Computed values

Bi3(TeO6)(BO3) (P63) | rVV10 | volume per atom: 14.4 A^3/atom [experiment: volume = 13.97 Å³/atom (293 K, diffraction)]
AlOCl (Pmmn) | DFT (LDA) | volume per atom: 14.2 A^3/atom [experiment: volume = 16.71 Å³/atom (diffraction)]
Na3VB6O13 (P212121) | DFT-HSE06 (remark: it relaxed far from the starting structure) | volume per atom: 10.9 A^3/atom [experiment: volume = 10.77 Å³/atom (273 K, diffraction)]
Ca4LaO(BO3)3 (Cm) | B3LYP | volume per atom: 13.3 A^3/atom [experiment: volume = 13.01 Å³/atom (diffraction)]
beta-gallium monosulfide (P63/mmc) | rVV10 | volume per atom: 22.4 A^3/atom [experiment: volume = 21.57 Å³/atom (diffraction)]
half-Heusler TiCoSn | HSEsol | volume per atom: 17.2 A^3/atom [experiment: volume = 17.97 Å³/atom (diffraction)]
mullite-type BiMn2O5 | HSEsol | volume per atom: 11.2 A^3/atom [experiment: volume = 11.59 Å³/atom (diffraction)]
cubic perovskite potassium trifluoromanganate | revPBE | volume per atom: 16.1 A^3/atom [experiment: volume = 14.66 Å³/atom (190 K, diffraction)]
trigonal RbAg2SbS4 (P3221) | r2SCAN+D4 | volume per atom: 26.4 A^3/atom [experiment: volume = 26.49 Å³/atom (diffraction)]
hexagonal PbTaSe2 (P-6m2) | vdW-DF-cx | volume per atom: 23.9 A^3/atom [experiment: volume = 23.96 Å³/atom (diffraction)]
CdCl2 (R-3m) | DFT (LDA) | volume per atom: 23.2 A^3/atom [experiment: volume = 24.94 Å³/atom (diffraction)]
alpha-tetraphosphorus trisulfide (Pnma) | DFT-PBEsol | volume per atom: 24.5 A^3/atom [experiment: volume = 24.29 Å³/atom (diffraction)]
ThSi2-type barium digermanide | vdW-DF2 | volume per atom: 31.9 A^3/atom [experiment: volume = 27.93 Å³/atom (diffraction)]
rhombohedral LiBaB9O15 (R-3c) | DFT-HSE06 | volume per atom: 11.6 A^3/atom [experiment: volume = 11.43 Å³/atom (diffraction)]
marcasite-type osmium diantimonide | rVV10 | volume per atom: 22.9 A^3/atom [experiment: volume = 21.26 Å³/atom (diffraction)]
L12-ordered Fe3Pt | HSEsol | volume per atom: 13.1 A^3/atom [experiment: volume = 12.97 Å³/atom (diffraction)]